crystal & symmetry & system & measured & theory & remark & ionization potential [eV] \\
\hline
tetragonal PH$_4$I & P4/nmm & 2D form, 3-layer-thick film & - & rVV10 & - & 6.71 \\
monoclinic rubidium sodium magnesium oxide RbNaMgO$_2$(0 0 1) & C2/c & thickness t = 9.3 Å & - & r2SCAN+D3(BJ) & - & 3.64 \\
orthorhombic BaSeS & Cmcm & 2D form, 2-layer-thick film & - & r2SCAN+D3(BJ) & - & 4.79 \\
orthorhombic tellurium dioxide (TeO$_2$) & Fdd2 & (0 1 0) slab, thickness t = 10.6 Å & - & HSE & - & 6.72 \\
potassium lithium sulfide KLiS & - & (100) slab, roughly 13 Å in thickness, outermost K sites occupied by Rb & - & HSE & - & 4.38 \\
tetragonal Rb$_2$TeO$_2$F$_4$(1 0 1) & I4/m & thickness t = 5.1 Å & - & HSE & - & 7.40 \\
CsBH4 & F-43m & (001) surface, 7.2 Å film & - & LDA & - & 6.54 \\
orthorhombic P$_4$N$_6$O(0 1 0) & Pnnm & thickness t = 3.4 Å & - & TASK & - & 6.06 \\
orthorhombic WSSe & Pnnm & 2D form, 2-layer-thick film & - & rev-vdW-DF2 & - & 5.33 \\
rhombohedral silver bromide AgBr$_3$(11$\bar{2}$0) & R$\bar{3}$m & thickness t = 12.5 Å & - & GGA-PBEsol & - & 6.00 \\
AlSCl & - & neutral Cl on the S site (Cl$_{S}$) in a sheet, 36-site supercell & - & HSE & doubtful: the step to a band edge, which was taken from another method's bands, may not hold here & 4.23 \\
Pb4CdS5 & I4 & (110) surface, 6.5 Å film & - & TM & - & 4.70 \\
ordered Mg$_{0.5}$Zn$_{0.5}$O & - & (001) slab, approximately 12 Å thick, {110} in cubic notation, with cadmium replacing the outermost zinc & - & r2SCAN+D3(BJ) & - & 4.41 \\
orthorhombic GaAl$_2$B$_2$N$_5$(0 1 0) & Imm2 & thickness t = 21.4 Å & - & r²SCAN & - & 4.27 \\
tetragonal BaCuSeF(1 0 0) & P4/nmm & thickness t = 8.3 Å & BaCuSeF (P4/nmm): ionisation energy = 5.17 eV (film, XPS/UPS) & LDA & - & 3.78 \\
stetindite (cerium(IV) silicate) & - & (1 1 0) slab, thickness t = 9.9 Å & - & mTASK & - & 7.47 \\
cubic NH$_4$At(1 1 0) & P$\bar{4}$3m & thickness t = 6.2 Å & - & GGA-PBEsol & - & 5.00 \\
tetragonal indium tin sulfide In$_2$SnS(1 1 0) & I$\bar{4}$2d & thickness t = 6.6 Å & - & GGA-PBEsol & - & 4.39 \\
tetragonal indium gallium aluminum phosphide InGa$_2$Al$_2$P$_5$(1 0 0) & I$\bar{4}$m2 & thickness t = 7.8 Å & - & GGA-PBEsol & - & 5.34 \\
YSc2N3 & Cmcm & (100) surface, 5.7 Å film & - & r2SCAN+D3(BJ) & - & 3.71 \\
MgTe & Pmmn & (010) surface, 7.0 Å film & - & SCAN+rVV10 & - & 5.81 \\
rhombohedral ordered CdSe$_{0.6}$Te$_{0.4}$(0 1 0) & R3m & thickness t = 8.8 Å & - & AM05 & - & 5.41 \\
Nb$_2$Mo$_3$S$_7$Se$_3$ & - & 2D form & - & r2SCAN+D3(BJ) & doubtful & 6.09 \\
cubic intermetallic BaAgSn(0 0 1) & P2$_1$3 & thickness t = 7.3 Å & - & HISS & - & 2.56 \\
orthorhombic Rb$_2$Au$_2$SeTe(0 1 0) & Amm2 & thickness t = 14.0 Å & - & SG4 & doubtful: the cells may differ in a second way, such as a distortion that only some of them made, so their differences needn't come from the stated change & 4.26 \\
trigonal magnesium scandium tin oxide MgSc$_2$SnO$_6$(10$\bar{1}$0) & P$\bar{3}$m1 & thickness t = 5.8 Å & - & r2SCAN+D3(BJ)-ATM & - & 5.83 \\
trigonal Y$_2$SSeH$_2$(11$\bar{2}$0) & P$\bar{3}$m1 & thickness t = 7.5 Å & - & WC & - & 5.09 \\
tetragonal LiO$_2$Cl & P4$_2$/ncm & 2D form, number of layers: 1 & - & r2SCAN+D3(BJ) & - & 5.44 \\
Cs4RhO4 & I4/m & (100) surface, 17.2 Å film & - & SCAN+rVV10 & not the ground state & 1.92 \\
monoclinic calcium pyroniobate (Ca$_2$Nb$_2$O$_7$) & C2/m & (1 1 0) slab, thickness t = 10.9 Å & - & r²SCAN & - & 6.91 \\
triclinic SbBO$_3$ & P$\bar{1}$ & 2D form, 2-layer-thick film & - & r2SCAN+D3(BJ) & - & 6.08 \\
SnS & P4/nmm & (001) surface, 11.8 Å film & SnS (Pnma): ionisation energy = 4.71 eV (single crystal, 300 K, XPS) & r²SCAN & - & 4.69 \\